Po₃Se₄ (space group P2/c, No. 13); r2SCAN+rVV10; average volume per atom: 30.5 Å³/atom
MgY₃LiAs₄ (space group P2/m, No. 10); r2SCAN+rVV10; shear elastic modulus: 53 GPa; Young's modulus E: 128 GPa
AlZnON(012) slab (space group I2₁2₁2₁, No. 24); r2SCAN meta-GGA; ionisation energy: 5.21 eV
Al₆Zn₈Cu₃Sr₂(0001) slab (space group R3̄m, No. 166); GGA-PBEsol; surface formation energy: 1.07 J m-2
Ir₃VTa₂Ge₃ (space group Imm2, No. 44); r2SCAN meta-GGA; formation energy per atom: -0.65 eV atom⁻¹
V₂Ti₅O₁₃ (space group P1̄, No. 2), temperature: 300; Boltzmann equation in r2SCAN (remark: without scattering by spins); directionally averaged lattice thermal conductivity κ_L at 300 K from the r2SCAN phonon BTE: 3.68 W m⁻¹ K⁻¹; lattice contribution to the thermal conductivity along the least conducting axis at 300 K, calculated by solving the BTE with the r²SCAN functional: 2.90 W m⁻¹ K⁻¹; ratio of largest to smallest principal lattice thermal conductivity at 300 K from the phonon Boltzmann equation at the r²SCAN level: 1.47
Fe₂BiGdO₆(100) slab (space group P2₁/m, No. 11); r2SCAN meta-GGA; surface formation energy: 1.01 J m-2
ordered W₀.₅Mo₀.₅(010) slab (space group Cmmm, No. 65); r2SCAN meta-GGA; E_vac − E_F: 4.70 eV
MoS₂ (molybdenum(IV) sulfide) (space group P6₃/mmc, No. 194), carriers: holes; a thermal average over PBEsol's bands (fitted to HSE06's); valence-band conductivity effective mass based on HSE06 bands: 0.649 m_e
BaLaNb2O3N3 (space group Pc); r2SCAN with the gap of HSE06, with independent particles; largest principal refractive index at 633 nm: 2.84
AlAg₂BSe₄(103) slab (space group I4̄, No. 82); r2SCAN meta-GGA; surface formation energy: 0.40 J m-2
α-Y2Si2O7 (space group P-1), (01-1) surface; r2SCAN meta-GGA; surface formation energy: 1.19 J m-2
Pd₂TeSe₂ (space group R3̄m, No. 166); rev-vdW-DF2; net magnetic moment μ: 0.00 μB/atom
scheelite-type LuVO4 (space group I41/a); r2SCAN+U; average volume per atom: 11.3 Å³/atom; vs experimental value: LuVO4 (I41/amd): volume = 12.80 Å³/atom (298 K, diffraction)
ordered Hf₀.₅Zr₀.₅(112̄0) slab (space group P6̄m2, No. 187); r2SCAN meta-GGA; E_vac − E_F: 3.08 eV
BiCsO₃ (space group P6₃/mmc, No. 194); HSE06 hybrid DFT; theoretical band-gap energy: 2.82 eV
AlAsO₄ (aluminium arsenate) (space group I4₁md, No. 109); HSE06 hybrid DFT; net magnetic moment μ: 0.00 μB/atom
RuMn₇O₁₆ (space group Cmmm, No. 65); r2SCAN+U; theoretical band-gap energy: 0.00 eV
Mg2OS (space group Pmmn); Boltzmann equation in the hybrid HSE06; HSE06 BTE fraction of phonon thermal conductivity arising from intermode tunneling at 300 K: 5.07 %; κ_L,max/κ_L,min at 300 K (HSE06, BTE): 1.89; smallest principal value of the lattice thermal conductivity tensor at 300 K (HSE06): 5.90 W m⁻¹ K⁻¹; avg. phonon linewidth/frequency (300 K, BTE, HSE06): 1.86 %; average κ_L at 300 K (HSE06, BTE): 8.18 W m⁻¹ K⁻¹
GaZnON (space group P3m1, No. 156); r2SCAN meta-GGA; shear elastic modulus: 77 GPa; Young's modulus E: 201 GPa
CrMnSe₂ (space group C2/m, No. 12); HSE06 hybrid DFT; theoretical direct band gap: 1.80 eV; theoretical E_g (with SOC): 1.51 eV
WMgYLiN₄ (space group Pc, No. 7); r2SCAN meta-GGA; static dielectric constant ε_0: 11.3
Al₂YLaO₆ (space group Pmc2₁, No. 26); HSE06 hybrid DFT; theoretical band-gap energy: 6.51 eV
Be₅CdSe₆(101) slab (space group P4̄m2, No. 115); r2SCAN meta-GGA (remark: may be polar); surface formation energy: 0.56 J m-2